LDA predicts that CdMg3Zn2Se6 (space group No. 156) has a ΔEf of -0.9 eV/atom. PBEsol predicts that a (100) film of TaWO4 (t_film ≈ 10 Å, surface ∥ parent {110}_tet, Se replacing the outermost O) has a DOS within ~0.2 eV of EF of 0.452 states/eV per atom. vdW-DF2 gives a sheet of WMoTe4 (space group No. 51) (2-layer) a CBM effective mass of 0.48 m_0. PBEsol gives a neutral Al vacancy (site 3 of 3) in Al3GaO6 (space group R3) (40-atom cell) an average outward breathing displacement of the defect's nearest neighbours of 0.155 Å and a largest atomic shift in the host crystal of 0.178 Å. PBEsol gives the (010) surface of W3GeSi5 (space group No. 8) (thickness t = 4.6 Å) a mean nearest-neighbor separation of 2.510 Å, a distance between the top and bottom atomic planes of the slab of 3.796 Å and a minimum interatomic distance of 2.472 Å. MACE-MPA-0 (machine-learned potential) predicts that the (100) surface of rutile MoO2 (space group No. 136) (thickness t = 9.3 Å) has a surface energy per unit area of 1.1 J/m^2. LDA predicts that neutral antisite Cd on the S sublattice (site 1 of 4) in CdZn3S4 (space group No. 156) (supercell size: 32 atoms) has a calculated largest eigenvalue gap in the neighborhood of the Fermi level of 1.185 eV and a calculated ε(lowest unoccupied) − ε(highest occupied) of 0.106 eV. Measurements on Cd0.25Zn0.75S (alloy, P63mc) find a band gap of 3.2 eV (film, optical absorption). r2SCAN+rVV10 gives Sb replacing W (next to 6 Se) in WMoSe2Te2 (space group No. 156) (dopant: Sb, 16.7%) a lattice constant a of 3.485 Å, a c-axis lattice parameter of 27.07 Å, a mean dopant–neighbour distance over the 6 closest atoms of 2.770 Å and an atomic volume change ΔΩ/Ω0 of 2.988 %. revTPSS gives the (11-20) surface of A-type Y2O3 (thickness t = 7.3 Å) an ionization potential of 4.3 eV. PBE gives Fe2Co2PdPtMnNi (space group No. 160) a ΔEf of 0.1 eV/atom. PBEsol predicts that the (110) surface of beta-Sn (thickness t = 16.5 Å) has a workfunction of 4.3 eV. Experimentally, Sn (I41/amd) has a work function of 4.38 eV (clean surface in vacuum). PBE+D3(BJ) gives a sheet of NiCrO4 (space group No. 12) (number of layers: 1) a mean nearest-neighbor separation of 1.899 Å, a thickness between the outermost atoms of 1.908 Å, a lattice constant a of 2.854 Å and a lattice parameter b of 4.938 Å. HSE06 predicts that the (110) surface of zinc-blende BP (thickness t = 16.0 Å) has a calculated energy gap of 1.2 eV. In the lab, bulk BP (F-43m) shows a band gap of 2.0 eV (300 K). r2SCAN+D3(BJ)-ATM predicts that the (10-10) surface of 2H-CuGaO2 (thickness t = 12.7 Å) has a calculated energy gap of 1.0 eV. As measured, bulk CuGaO2 (delafossite) has an optical gap of 3.6 eV (direct absorption edge). PBE gives a (100) film of InBi (approx. thickness 12 Å, Sb instead of the outermost Bi) (remark: doubtful) a DOS within ~0.2 eV of EF of 0.423 states/eV per atom. PBEsol predicts that the (100) surface of InGaAlSb3 (space group Imm2) (4.4 Å film) has a surface energy per unit area of 0.5 J/m^2. revPBE predicts that a sheet of PtS2 has an E_vac − E_CBM of 4.3 eV. r²SCAN predicts that Te replacing Se (6-fold site) in a sheet of Bi3Se4 (1 out of 16) has a workfunction of 4.6 eV. LAK predicts that t-Te (remark: doubtful: it relaxed to a cell whose proportions differ from the given one's by over 8%) has a calculated minimum direct band gap of 1.117 eV. In the lab, it shows a band gap of 0.33 eV. SevenNet-l3i5 (machine-learned potential) gives the (001) surface of Ta3Ge4Si2 (space group No. 5) (thickness t = 20.0 Å) a surface energy per unit area of 1.6 J/m^2. r²SCAN gives the (100) surface of GaAl2SbAs2 (space group No. 119) (thickness t = 8.4 Å) an ionization potential of 5.1 eV. GFN1-xTB (tight binding) predicts that Al3InP4 (space group No. 215) has a transverse elastic wave velocity in the polycrystal of 3.190 km/s and a Debye temperature from elastic constants of 375.6 K. PBE gives P replacing O (site 1 of 6) in LaGd3O6 (space group No. 6) (1 out of 18) a net spin magnetisation per cell of 64 μ_B and a maximum site-projected spin moment of 6.800 μ_B. r²SCAN predicts that HfZr5CN5 (space group No. 8) has a cell volume per atom of 12 Å³/atom. HSE06 gives In2GaPAs2 (space group No. 156) a calculated minimum direct band gap of 0.276 eV. PBEsol predicts that the (111) surface of Cu3Au-type PtNi3 (thickness t = 6.3 Å) (remark: doubtful) has a DOS within ~0.2 eV of EF of 1.870 states/eV per atom. PBE0@PBE predicts that the (010) surface of InAl2GaAs3Sb (space group No. 8) (thickness t = 10.4 Å) has an E_vac − E_CBM of 3.7 eV. vdW-DF-cx predicts that N replacing S (site 4 of 4) in PtSSe (space group No. 156) (dopant: N, 25%) has a DOS within ~0.4 eV of EF of 0.267 states/eV per atom. HSE06@PBE predicts that BiSbSe2Te (space group No. 160) has a calculated energy gap of 0.6 eV. In the lab, BiSbSe2Te (phase not stated) shows a band gap of 0.3 eV (single crystal, approximate, bulk gap of topological insulator). PBEsol predicts that a neutral Sn vacancy (site 2 of 2) in TiSn3O8 (space group No. 65) (24-atom supercell, elemental reference states) has a formation energy of 11.2 eV. PET-OMat-S (machine-learned potential) predicts that a neutral Ta vacancy (site 2 of 3) in HfTa2C3 (space group No. 164) (48-atom supercell, elemental reference states) has a formation energy of 4.1 eV. r²SCAN gives the (110) surface of H4FeO2Cl2 (space group C2/m) (5.8 Å film) a surface energy per unit area of 0.1 J/m^2.